Computed values

F8MoNb in Cmmm, #65 by r2SCAN+U -> enthalpy of formation -3.00 eV/atom
hexagonal C40 Si2Ti by r²SCAN -> V/N 14.0 Å³ per atom; vs measured: Si2Ti (Fddd): volume 14.14 Å³/atom (diffraction)